Simulation summary

When tetragonal Ti2MoNi [P4/mmm] is calculated with EAM (force field) (remark: without LO-TO splitting), the highest phonon wavenumber at q = 0 (without LO–TO splitting) is 256 cm-1.
When La2FeAlO6 [P4/mmm] is calculated with DFT (PBEsol) (remark: doubtful; without LO-TO splitting), the highest phonon wavenumber at q = 0 (without LO–TO splitting) is 742 cm-1.
We ran r2SCAN meta-GGA on Gd2Cu2S5 [P42/m] (remark: without LO-TO splitting) and found that its highest phonon wavenumber at q = 0 (without LO–TO splitting) is 332 cm-1.
When tetragonal In5Sn3 [P4/mmm] is calculated with HSE06 hybrid DFT (remark: doubtful: it relaxed to a cell whose proportions differ from the given one's by over 8%; without LO-TO splitting), the highest phonon wavenumber at q = 0 (without LO–TO splitting) is 112 cm-1.
When orthorhombic LaPtGaSi [Cmcm] is calculated with DFT (PBEsol) (remark: without LO-TO splitting), the highest phonon wavenumber at q = 0 (without LO–TO splitting) is 337 cm-1.
When tetragonal Fe2CoPd9 [P4/mmm] is calculated with PET-OMat-S (machine-learned potential) (remark: without LO-TO splitting), the highest phonon wavenumber at q = 0 (without LO–TO splitting) is 208 cm-1.
We ran DFT (PBEsol) on orthorhombic HfSn3O8 [Cmmm] (-2.25% biaxial strain in the (100) plane, other dimensions held) (remark: without LO-TO splitting) and found that its highest phonon wavenumber at q = 0 (without LO–TO splitting) is 817 cm-1.
When beta-InSe [P63/mmc] is calculated with HSE06+D3 (remark: without LO-TO splitting), the highest phonon wavenumber at q = 0 (without LO–TO splitting) is 230 cm-1. Measurements on it find a highest zone-centre phonon of 227 cm⁻¹ (micro-Raman at room temperature).
We ran DFT (PBEsol) on tetragonal Pb4GeSe2Te3 [I4mm] (remark: without LO-TO splitting) and found that its highest phonon wavenumber at q = 0 (without LO–TO splitting) is 136 cm-1.
When C5H5ClIAs [P21/m] is calculated with HSE06+D3(BJ) (remark: without LO-TO splitting), the highest phonon wavenumber at q = 0 (without LO–TO splitting) is 3216 cm-1.
We ran PET-MAD-S 1.6 (machine-learned potential) on La4Zn2In [R-3m] (remark: without LO-TO splitting) and found that its highest phonon wavenumber at q = 0 (without LO–TO splitting) is 138 cm-1.
We ran MACE-MPA-0+D3(BJ) (machine-learned potential) on C5H12N2S [P21/c] (at 1 GPa) (remark: without LO-TO splitting) and found that its highest phonon wavenumber at q = 0 (without LO–TO splitting) is 3197 cm-1.
When Ca4NiS6 [R-3c] is calculated with PET-OMAD-S (machine-learned potential) (remark: without LO-TO splitting), the highest phonon wavenumber at q = 0 (without LO–TO splitting) is 302 cm-1.
When TaMo15 [Pm-3m] is calculated with EAM (force field) (remark: without LO-TO splitting), the highest phonon wavenumber at q = 0 (without LO–TO splitting) is 285 cm-1.
We ran PET-MAD-S 1.6 (machine-learned potential) on orthorhombic Cu2ZnPbS2Se2 [Fmm2] (remark: without LO-TO splitting) and found that its highest phonon wavenumber at q = 0 (without LO–TO splitting) is 286 cm-1.
When trigonal Sr3ZnSb2O9 [P-3m1] is calculated with PET-OMat-S (machine-learned potential) (remark: without LO-TO splitting), the highest phonon wavenumber at q = 0 (without LO–TO splitting) is 752 cm-1.